Simulation summary

Within SevenNet-l3i5+D3(BJ) (machine-learned potential), a neutral S-on-Se antisite (site 4 of 5) in Sn<sub>2</sub>TiSSe<sub>5</sub> (space group P3m1) (36-atom cell, μ<sub>i</sub> = μ<sub>i</sub>(pure element)) is found to have an E<sub>f</sub> of -0.35 eV.

Within HSE06, the (010) surface of Ge5SSeTe3 (space group Cm) (4.1 Å film) is found to have an electron affinity of 3.79 eV.

A neutral Ga interstitial in GaAl2As3 (space group P3m1) (24-atom cell) was studied in LDA, where its calculated largest gap near E<sub>F</sub> equals 0.596 eV and its calculated energy gap between occupied and unoccupied states equals 0.000 eV.

MnBaGe (100) (space group P4/nmm) (film thickness 7.9 Å) was studied in PBE (remark: doubtful: this method may have relaxed the cell to another structure than the given one), where its DOS within ~0.2 eV of E<sub>F</sub> equals 0.618 states/eV per atom, its spin polarization near E<sub>F</sub> equals 6.44 % and its highest spin moment of any atom equals 2.624 Bohr magnetons.

Within MS2, Bi substituting for Ge (next to 4 Ge) in SnGe (space group P3m1) (1 in 12) (remark: doubtful: it includes the strain energy of another functional's geometry) is found to have a substitutional energy of 0.40 eV.

A neutral Sb vacancy in InAlSbBi (space group R3m) (28-atom cell, from the pure elements) was studied in PET-OMat-S+D3(BJ) (machine-learned potential), where its E<sub>f</sub> equals 2.10 eV.

VNbO<sub>5</sub> (space group Cm) was studied in r²SCAN, where its unit cell dimension a equals 12.28 angstrom, its lattice constant b equals 3.703 angstrom, its c equals 4.036 angstrom, its density ρ equals 4.052 g/cc, its average nearest-neighbor distance equals 1.760 angstrom and its cell angle beta (conventional cell) equals 90.77 °.

NbWSe4 (space group P-6m2) was studied in r²SCAN, where its DOS within ~0.4 eV of E<sub>F</sub> equals 0.393 states/eV per atom.

The (010) surface of NiTi (space group P21/m) (11.9 Å film) was studied in PBEsol, where its DOS within ~0.2 eV of E<sub>F</sub> equals 0.986 states/eV per atom.

Within PBE0@PBE, Al<sub>4</sub>N<sub>3</sub>F<sub>3</sub> (100) (space group C2) (film thickness 4.1 Å) is found to have a calculated energy gap of 2.41 eV.

Within PBE, Mg<sub>2</sub>SrSb<sub>2</sub> (space group P-3m1) is found to have a unit cell dimension a of 4.751 angstrom and a c of 7.882 angstrom. When Mg2SrSb2 (P-3m1) is measured, a = 4.7, c = 7.83 Å (diffraction).

Within revTPSS, Pt<sub>6</sub>Ni<sub>2</sub>GeSi<sub>3</sub> (space group Pm) (remark: doubtful: it includes the strain energy of another functional's geometry) is found to have an E<sub>form</sub> of -0.54 eV/atom.

ditantalum silicide (101) (space group I4/mcm) (film thickness 5.9 Å) was studied in PBE, where its work function Φ equals 3.91 eV.

Within PBEsol, Pt<sub>3</sub>Se<sub>4</sub>S<sub>2</sub> (space group R3) is found to have a calculated energy gap of 0.00 eV.

Within LDA, PtIrGeSi (010) (space group Pmc2<sub>1</sub>) (film thickness 12.2 Å) is found to have a work function Φ of 4.95 eV.

The (111) surface of Co3Fe (space group Pm-3m) (6.0 Å film) was studied in MEAM (force field), where its surface formation energy equals 2.13 J/m².

Within PBE, HgCs<sub>2</sub>O<sub>2</sub> (space group I4/mmm) is found to have a unit cell dimension a of 4.538 angstrom, a c of 14.53 angstrom, a density ρ of 5.532 g/cc, an average nearest-neighbor distance of 2.352 angstrom and a shortest nearest-neighbor distance of 1.986 angstrom. As measured, HgCs2O2 (I4/mmm) has a = 4.35, c = 14.51 Å (diffraction).

Within PBE+D3(BJ), a 2D slab of TiHfS<sub>2</sub>Se<sub>2</sub> (space group P2/m) (1 monolayer) is found to have a DOS within ~0.2 eV of E<sub>F</sub> of 0.116 states/eV per atom.

Within PBEsol, Mo<sub>3</sub>WTa (010) (space group Cm) (film thickness 8.9 Å) is found to have a work function Φ of 4.70 eV.

A neutral Cl interstitial in Li2AgCl3 (space group Immm) (30-atom cell, from the pure elements) was studied in PBEsol, where its E<sub>f</sub> equals 1.21 eV.

Within r²SCAN, HfTa2NbC4 (space group C2/m) is found to have a DOS within ~0.4 eV of E<sub>F</sub> of 0.290 states/eV per atom.

Nb<sub>2</sub>ScYO<sub>8</sub> (space group P2) was studied in HSE06, where its calculated energy gap equals 5.17 eV.

Sn<sub>2</sub>TiHfS<sub>8</sub> (space group C2/m) was studied in PBE, where its average bond length from Ti to its 6 closest atoms equals 2.471 angstrom and its average bond length from Hf to its 6 closest atoms equals 2.566 angstrom.

SnCdTe<sub>2</sub> (11-20) (space group R-3m) (film thickness 6.7 Å) was studied in LDA, where its DOS within ~0.2 eV of E<sub>F</sub> equals 0.371 states/eV per atom.